AM05 gives MgHgTe2 [Pmn21] a volume per atom of 34.0 Å³/atom.

HSE06 hybrid DFT predicts that a neutral Pd monovacancy (V_Pd) (site 2 of 4) in Nb2Pd9Sb [P4/mmm] (relative to the pure elements, supercell of 24 atoms) (remark: doubtful: it includes the strain energy of another functional's geometry) has a formation energy of 2.62 eV.

r2SCAN meta-GGA gives a neutral Au monovacancy (V_Au) in Mn2AuC [P63/mmc] (supercell size: 32 atoms) an average outward breathing displacement of the defect's nearest neighbours of -0.013 Å and a largest displacement magnitude among host-lattice atoms of 0.044 Å.

r2SCAN+D3(BJ)-ATM+SOC predicts that a neutral Se monovacancy (V_Se) (site 1 of 3) in Pt5S4Se3Te3 [P1] (supercell size: 30 atoms) has a DOS near E_F (about ±0.4 eV) of 0.258 states/eV per atom.

OFR2 gives a Sn dopant on a Si site (Sn_Si) in Au4Si [C2221] (1 of 6 replaced) a DOS near E_F (about ±0.4 eV) of 0.175 states/eV per atom.

r2SCAN meta-GGA predicts that BaLaSb [I4/mmm] has an a-axis length of 5.002 Å and a length of lattice vector c of 18.53 Å.

HISS predicts that the (110) surface of Nb2FePd [P4/mmm] (4.0 Å film) has a work function Φ of 4.45 eV.

HSE06 hybrid DFT predicts that a Te dopant on a vanadium site (Te_V) in mcbirneyite (Cu3V2O8) (1 of 4 replaced) has a theoretical largest energy gap near the Fermi level of 2.114 eV, a theoretical electronic gap between occupied and empty levels of 0.332 eV, a total spin magnetic moment of the cell of 5 Bohr magnetons and a max. atomic spin moment m_s of 0.741 Bohr magnetons. Experimentally, undoped Cu3V2O8 (P-1) has a band gap of 2.18 eV (powder, diffuse reflectance).

WC predicts that a Nb dopant on a Cu site (Nb_Cu) in delafossite YCuO2 [R-3m] (with 25% niobium) (remark: doubtful: the cells may differ in a second way, such as a distortion that only some of them made, so their differences needn't come from the stated change) has a max. atomic spin moment m_s of 1.217 Bohr magnetons.

HSE06+SOC predicts that Li4CaSb2 [R-3m] has a theoretical largest energy gap near the Fermi level of 1.120 eV and a theoretical electronic gap between occupied and empty levels of 1.120 eV.

AM05 gives a (001)-oriented HfNb2Sb surface [Cmcm] (film 5.3 angstroms in thickness) a DOS near E_F (about ±0.2 eV) of 0.992 states/eV per atom.

r2SCAN meta-GGA gives K2O [P42/mnm] a volume per atom of 25.7 Å³/atom. In the lab, K2O (Fm-3m) shows a volume of 22.22 Å³/atom (diffraction).